DFT results

hybrid DFT (HSE06) predicts that HfTe in P-6m2 has a calculated energy band gap of 0.00 eV.
ωB97X predicts that PbNb2O6 in C2/m (+1.5% equibiaxial strain in (001)) has a calculated energy band gap of 8.66 eV.
HSEsol+SOC gives SnF4 in I41md a calculated energy band gap of 5.30 eV.
r2SCAN+SOC gives Sr2MgZn in R3m a calculated energy band gap of 0.00 eV.
LDA (VWN) gives Ru3Ir2Ag in P3m1 a calculated energy band gap of 0.00 eV.
When unstrained MgSiN2 (wurtzite-type superstructure, orthorhombic, Pna21) is measured, the band gap is 5.6 eV (powder, X-ray absorption and emission spectroscopy). M06-SX predicts that orthorhombic MgSiN2 in Pna21 (+1.6% biaxial strain in the (001) plane) has a calculated energy band gap of 5.65 eV.
hybrid DFT (HSE06) gives Fe5Ni in P4/mmm (+3% uniaxial strain along [001], other dimensions held) (remark: not the ground state) a calculated energy band gap of 0.00 eV.
PBEsol+DMFT predicts that TiCu3Al2 in P4/mmm has a calculated energy band gap of 0.00 eV.
DFT (LDA) predicts that ordered HgSe0.75Te0.25 in R3m (+1.2% equibiaxial strain in (11-20)) has a calculated energy band gap of 0.00 eV.
r2SCAN+D3(BJ) predicts that Li2TlNO4 in I-42m has a calculated energy band gap of 3.52 eV.
HISS predicts that LiZn2GaO4 in I-42m has a calculated energy band gap of 4.59 eV.
hybrid DFT (HSE06) gives HgAlTlSnBr4 in Cm a calculated energy band gap of 1.22 eV.
hybrid DFT (HSE06) gives K3LuBrCl5 in P1 (same cell size and shape as Rb3LuBrCl5) a calculated energy band gap of 5.91 eV.
Experimentally, unstrained MoO3 (α) has a band gap of 3.0 eV (approximate, reported values vary from 2.7 to 3.2 eV). hybrid DFT (HSE06) gives β′-MoO3 in P21/c (-2% biaxial strain in the (001) plane) a calculated energy band gap of 2.70 eV.
In the lab, CuSbS2 (Pnma) shows an optical gap of 1.5 eV (surface oxidised to antimony oxide, optical measurements). r2SCAN0 gives chalcostibite CuSbS2 a calculated energy band gap of 2.44 eV.
DFT-PBEsol gives Si5C3 in Amm2 (pressurized to 12 GPa) a calculated energy band gap of 0.00 eV.
In the lab, unstrained InSb (zincblende, F-43m) shows a band gap of 0.17 eV (300 K). WC gives zinc-blende InSb in F-43m (ε_[001] = +2.4%, uniaxial) a calculated energy band gap of 0.00 eV.
PBEsol+SOC gives ordered SnS0.25Se0.25Te0.5 in R-3m (same cell size and shape as Pb4SSeTe2) (remark: doubtful: the gap is so narrow that the bands may be crossed or inverted) a calculated energy band gap of 0.06 eV.
vdW-DF-C09 predicts that Cu2CdGeS3Te in Cm has a calculated energy band gap of 0.28 eV.
DFT (r2SCAN) gives GdSnC in P4/nmm a calculated energy band gap of 0.00 eV.
M06 predicts that NaAgF6 in R-3m (pressurized to 1.5 GPa) has a calculated energy band gap of 4.16 eV.
DFT (r2SCAN) gives Cd2Zn3 in P-3m1 a calculated energy band gap of 0.00 eV.
HSE06+D3 gives SrO4Br2 in Ccce (same cell size and shape as SrO4Cl2) a calculated energy band gap of 3.27 eV.
HSE12 predicts that VFeF6 in R-3 (+2% biaxial strain in the (0001) plane, other dimensions held) (remark: doubtful: the cell's symmetry or starting geometry may have kept it from a lower structure) has a calculated energy band gap of 3.26 eV.
HSE12s predicts that Pd4AuCu in P4/mmm has a calculated energy band gap of 0.00 eV.
LDA (VWN) gives Ta2V3Fe in R-3m a calculated energy band gap of 0.00 eV.
In experiments on SrZnO2 (Pnma), the band gap is 3.95 eV (nanostructure, optical absorption edge). hybrid DFT (HSE06) predicts that SrZnO2 in P4/mmm (remark: doubtful) has a calculated energy band gap of 0.78 eV.
HISS gives Ti4MoAl in P4/mmm a calculated energy band gap of 0.00 eV.
CAM-B3LYP gives LuIn2GaO6 in P-6m2 a calculated energy band gap of 6.27 eV.
HSEsol gives CuPS in Pmn21 a calculated energy band gap of 0.00 eV.
hybrid DFT (HSE06) gives Ga2AlB2N5 in Imm2 (pressurized to 4 GPa) a calculated energy band gap of 4.21 eV.
DFT-PBEsol gives Cs3Ag2Cl2Br3 in I4/mmm (ε_[110] = +1%, uniaxial) a calculated energy band gap of 2.04 eV.